{"compound": "CuAlGaTe4", "space_group": "P222", "method": "SevenNet-0 (machine-learned potential)", "volume [Å³/atom]": 30}
{"compound": "hcp Cu", "space_group": "P63/mmc", "method": "r2SCAN-L", "volume [Å³/atom]": 12, "experiment": "Cu (Fm-3m): volume 11.81 Å³/atom (diffraction)"}
{"compound": "Co4NiCu3", "space_group": "R-3m", "system": "-0.5% biaxial strain parallel to (10-10)", "method": "EAM (force field)", "volume [Å³/atom]": 11}
{"compound": "KCaSn2O6", "space_group": "Cmmm", "method": "SevenNet-0 (machine-learned potential)", "volume [Å³/atom]": 14}
{"compound": "SrMg2Pt", "space_group": "Cmcm", "method": "r2SCAN meta-GGA", "volume [Å³/atom]": 25}
{"compound": "Fe2Co3Cu3", "space_group": "P-4m2", "system": "-1% [110] uniaxial strain", "method": "PET-OMat-S (machine-learned potential)", "volume [Å³/atom]": 11}
{"compound": "V2TiSi2C5", "space_group": "P3m1", "system": "+1% biaxial strain parallel to (0001)", "method": "PET-MAD-S 1.6 (machine-learned potential)", "volume [Å³/atom]": 11}
{"compound": "Ni7GaAs2", "space_group": "I4/mmm", "method": "MACE-MPA-0 (machine-learned potential)", "volume [Å³/atom]": 13}